DFT results

LaO7ScSi2 (C2, no. 5); HSE06; theoretical band gap: 6.7 eV
GeSi3 (Pmc21); HSE06; theoretical band gap: 0.8 eV
cubic barium zirconate (Pm-3m, no. 221), under biaxial strain of -1% in the (110) plane; GW (G0W0 from LDA); theoretical band gap: 4.8 eV; vs experimental value: unstrained BaZrO3 (Pm-3m): band gap = 4.97 eV (powder, 295 K, diffuse reflectance)
CoMnNiPd (Pmm2, no. 25), under biaxial strain of -1% in the (010) plane; PBEsol; theoretical band gap: 0.0 eV
full-Heusler TaFe2Al (Fm-3m); HSE06; theoretical band gap: 1.8 eV
ordered Si0.5Sn0.5 (I212121, no. 24); GLLB-SC; theoretical band gap: 0.5 eV
TiMo (Cmmm), +3.6% shear strain between [100] and [010]; PBEsol; theoretical band gap: 0.0 eV
cubic gallium phosphide, +2% biaxial (110) strain at constant perpendicular cell length; GW (G0W0 from PBE); theoretical band gap: 2.0 eV; vs experimental value: GaP (F-43m): band gap = 2.25 eV (p-type)
O6PbSr2Ti (P4/mmm, no. 123); PBEsol; theoretical band gap: 1.1 eV
ordered Hf0.5Zr0.5SiO4 (Cmm2, no. 35); PBE0; theoretical band gap: 5.4 eV
HfO5W (I4mm, no. 107); HSE06; theoretical band gap: 2.9 eV
Hf2KLaO6 (Pmm2, no. 25), in the KLaTi2O6 lattice; LDA; theoretical band gap: 3.5 eV
ordered Sn0.5Ge0.5Se0.5Te0.5 (Pm, no. 6), uniaxial [010] strain of +1.6%; HSE06@PBE; theoretical band gap: 0.7 eV
Pt7Si8Zr (Pm, no. 6); SCAN; theoretical band gap: 0.0 eV
C2Hf2N3Nb3 (Imm2, no. 44); r2SCAN; theoretical band gap: 0.0 eV
ordered CdS0.25Se0.25Te0.5 (Pm, no. 6); WC (remark: doubtful: the gap is so narrow that the bands may be crossed or inverted); theoretical band gap: 0.1 eV
ordered Sc0.75In0.25N (Pm-3m, no. 221); HSE06; theoretical band gap: 1.3 eV
MoReS2Se2 (P-6m2), -1% uniaxial strain along [1-100]; PBE+D3(BJ); theoretical band gap: 0.0 eV
BiS3Sb, isolated sheet; HSE06; theoretical band gap: 1.3 eV
Ga2AlB2N5 (Imm2), -3.6% biaxial strain in the (001) plane, other dimensions held; HSE06@PBE; theoretical band gap: 4.0 eV
calcium titanate (CaTiO3) (P4mm, no. 99), in the PbTiO3 lattice; GW (G0W0 from PBEsol); theoretical band gap: 4.5 eV; vs experimental value: unstrained CaTiO3 (Pnma): band gap = 3.62 eV
ordered ZrS0.5Se1.5, isolated sheet; r2SCAN; theoretical band gap: 0.7 eV
Cd3ZnSe4 (Cm), +2% biaxial strain in the (010) plane, other dimensions held; HSE06@PBE; theoretical band gap: 1.4 eV
NbWO5 (I4mm), on the lattice of ZrWO5; r2SCAN; theoretical band gap: 0.0 eV